Simulation summary

Formula  Space group  System  Functional  Remark  Result  measured
BaCoSn3  I4mm, tetragonal  -  r2SCAN meta-GGA  -  crystallographic density Dx 7.244 g/cm^3; avg. NN distance rNN 2.717 Å; unit cell dimension a 4.798 Å; c 11.00 Å; mean Co-site bond distance (CN = 5) 2.558 Å  -
Rh4CuZnGa2  P4/mmm, tetragonal  -  rMS-RPBEl  -  cell volume per atom 13.3 Å3/atom  -
LaSc2ZnN  P4/mmm, tetragonal  -  HISS  -  cell volume per atom 20.2 Å3/atom  -
Na2GaI3  C2/m, monoclinic  C2/m configuration  DFT-LDA  doubtful: it includes the strain energy of another functional's geometry  configurational energy (Immm ordering taken as zero) 2.649 meV atom⁻¹  -
PdNi6In3Sn2  P-3m1, trigonal  -  r2SCAN meta-GGA  -  N(E) within ~0.4 eV of EF 0.509 states/eV per atom  -
pyrite-type GeN2  Pa-3  -3% uniaxial strain along [111], other dimensions held  r2SCANh  -  computed band gap 4.10 eV  -
ZnCdP8  P-1, triclinic  -  r2SCAN meta-GGA  doubtful: the gap is so narrow that the bands may be inverted  hole conductivity effective mass (directional harmonic mean) 0.181 m₀  -
Mo3Au5  Pmm2, orthorhombic  -  r2SCAN meta-GGA  -  cell volume per atom 16.9 Å3/atom  -
NiSi  Pmmn  +2.25% shear strain between [001] and [010]  r2SCAN meta-GGA  -  avg. NN distance rNN 2.333 Å; minimum distance from Si to its nearest neighbors 2.333 Å; distance from Si to its farthest first-shell neighbor 2.385 Å  -
Cr2Co3  I4/mmm  at 20 GPa  r2SCAN meta-GGA  doubtful  net magnetic moment μ 0.44 Bohr magnetons per atom  -
Pd4Ag5  C2/m, monoclinic  (001)-plane biaxial strain: +1.5%  PET-MAD-S 1.6 (machine-learned potential)  -  cell volume per atom 16.4 Å3/atom  -
TiNi5  Cmmm, orthorhombic  -  SevenNet-l3i5 (machine-learned potential)  without LO-TO splitting  highest Γ-point phonon frequency 272 cm-1  -
V2Pt2Se5Te3  P3m1, trigonal  -  rVV10  -  K0 45 GPa  -
Zn7Cu  Fmmm, orthorhombic  -  HSE06 hybrid DFT  -  lowest optical phonon frequency at Γ (imaginary shown as negative) 80.71 cm-1  -
FeIr8  I4/mmm, tetragonal  (001)-plane biaxial strain: +3%  HSE06 hybrid DFT  -  N(E) within ~0.2 eV of EF 0.704 states/eV per atom; spin polarization near the Fermi level 18.25 %; largest atomic spin magnetic moment 3.646 μ_B  -
Ca3In3Sn2VO14  P321  -  optPBE-vdW  -  computed band gap 1.44 eV  -
In7GaSe4S4  P3m1, trigonal  pressure: 1 GPa  HSE06+D3  -  computed band gap 1.41 eV  -
LiTiPb2O6  R3, rhombohedral  under uniaxial strain of +3% in the [1-100] direction, other dimensions fixed  DFT (PBEsol)  -  N(E) within ~0.2 eV of EF 0.280 states/eV per atom; E_strained − E_unstrained 5.466 meV atom⁻¹; uniaxial stress (tension positive) 5.031 GPa  -
cation-ordered rock-salt Li3NbO4  -  -  HSE06 hybrid DFT  -  K0 104 GPa  -
Ba4CoCuSi6  Fmm2  -  HSE06 hybrid DFT  -  computed band gap 0.00 eV  -
MnFe3Co2Ni2  Amm2, orthorhombic  pressure: 15 GPa  DFT (PBEsol)  -  cell volume per atom 9.9 Å3/atom  -
Ti3Pt  Pm-3n, cubic  -  optB88-vdW  -  computed band gap 0.00 eV  band gap 0 eV (A15, a metal, no gap)
Ag2CdSnSe2Te2  Aem2, orthorhombic  -  r2SCAN meta-GGA  -  N(E) within ~0.4 eV of EF 0.259 states/eV per atom; configurational energy (Fmm2 ordering taken as zero) 63.18 meV atom⁻¹  -
TiIrSi  P-62m, hexagonal  -  r2SCAN meta-GGA  -  cell volume per atom 14.5 Å3/atom  -
Ca3Mg6Sb2NAs3  P31m  -  PET-MAD-S 1.6 (machine-learned potential)  -  cell volume per atom 24.1 Å3/atom  -
Pu2SOF2  P-4m2, tetragonal  -  DFT (PBEsol)  doubtful  N(E) within ~0.2 eV of EF 1.771 states/eV per atom; spin polarization near the Fermi level 100 %  -
ScCoTiSi2  C2/m, monoclinic  -  r2SCAN meta-GGA  -  formation energy -0.78 eV atom⁻¹  -
α-TeO2  P41212, tetragonal  -  HSE06 hybrid DFT  -  photon energy at which the absorption coefficient reaches 10 μm⁻¹ 4.639 eV; reflectivity at 589 nm 13.39 %; refractive index at 589 nm 2.154; extinction coefficient k at 589 nm 0.000; refractive index at 193 nm 1.992; extinction coefficient k at 193 nm 1.172  refractive index 2.26 (at 633 nm)
Pb2SSe  I41/amd, tetragonal  -  DFT (PBEsol)  -  computed band gap 0.17 eV  PbS0.5Se0.5 (alloy, Fm-3m): band gap 0.33 eV (300 K)
Pb4MgS3Se2  I4mm, tetragonal  +1.5% shear deformation between [100] and [001]  r2SCAN+rVV10  doubtful: the cells may differ in a second way, such as a distortion that only some of them made, so their differences needn't come from the stated change  effective mass of electrons 0.38 m₀  -
Pb4ZnSeTe4  I4/mmm  -  vdW-DF-cx  -  computed band gap 0.46 eV  -
Sc4Te3Se  Cmmm, orthorhombic  -  PET-MAD-S 1.6 (machine-learned potential)  -  cell volume per atom 24.1 Å3/atom  -